BiZr$_7$W$_{16}$O$_{64}$ [P1] by hybrid DFT (HSE06) => calculated band gap 2.50 eV
Y3O3(OH)Se [R-3m] by G0W0 with spin-orbit coupling => calculated band gap 3.79 eV
Ag$_6$Be$_3$Sn$_2$MoTe$_{11}$Cl [Cm] by hybrid DFT (HSE06) => calculated band gap 0.25 eV
GaAl$_2$Si$_2$As$_3$ [Pmn2$_1$] by DFT (r2SCAN) => calculated band gap 1.32 eV
Bi$_2$Hf$_{24}$Zr$_{11}$Ge$_{11}$O$_{96}$ [P1] by DFT (r2SCAN) => calculated band gap 1.69 eV
lanthanum digermanide [P6/mmm] by r2SCAN+rVV10 => calculated band gap 0.00 eV; vs experimental value: LaGe2 (phase not stated): band gap 0 eV (a metal, no gap)
Ruddlesden–Popper Ba$_3$Sn$_2$O$_7$ by hybrid DFT (HSE06) => calculated band gap 3.63 eV
Cd$_3$I$_5$ [P3m1] by hybrid DFT (HSE06) => calculated band gap 2.62 eV
CsTaWN$_4$ [P-3m1] by hybrid DFT (HSE06) => calculated band gap 1.76 eV
Dy$_{15}$Mg$_2$I$_{15}$Cl$_{32}$ [P1] by hybrid DFT (HSE06) (remark: 4f levels left out) => calculated band gap 2.85 eV
cesium fluorosilicate [Fm-3m] by r2SCAN+rVV10 => calculated band gap 8.15 eV
CsInO$_2$ [R-3m] by DFT (r2SCAN) => calculated band gap 2.73 eV
B1 sodium fluoride by DFT (r2SCAN) => calculated band gap 7.28 eV; vs experimental value: band gap 11.6 eV (NaCl structure)
Ba$_2$Al$_2$SnGeN$_6$ [P2$_1$] by hybrid DFT (HSE06) => calculated band gap 2.61 eV
In$_3$AlP$_4$ [P-43m] by hybrid DFT (HSE06) => calculated band gap 2.07 eV; vs experimental value: In3AlP4 (alloy, P63mc): band gap 2.05 eV (nanostructure, 300 K, cathodoluminescence)
Hg$_3$(BF$_4$)$_2$F$_4$ [C2/c] by HSE06+D3 => calculated band gap 3.68 eV
TlYSe2 [P-3m1] by HSE06+D3 => calculated band gap 0.73 eV
Li$_3$LaAs$_2$ [P-3m1] by hybrid DFT (HSE06) => calculated band gap 0.87 eV
Ni$_4$TiGe$_3$O$_{12}$ [R-3] by hybrid DFT (HSE06) => calculated band gap 4.51 eV
Mg$_8$MoSn$_7$Sb$_{15}$I [P1] by hybrid DFT (HSE06) => calculated band gap 0.57 eV
SrIr$_2$P$_2$ [P3$_2$21] by hybrid DFT (HSE06) => calculated band gap 0.62 eV
La$_5$Ni$_{11}$ [R3m] by DFT (r2SCAN) => calculated band gap 0.00 eV
NaBe$_6$Br$_{13}$ [R-3] by r2SCAN+rVV10 => calculated band gap 3.74 eV
Rh$_2$AlSn [P4/mmm] by DFT (r2SCAN) => calculated band gap 0.00 eV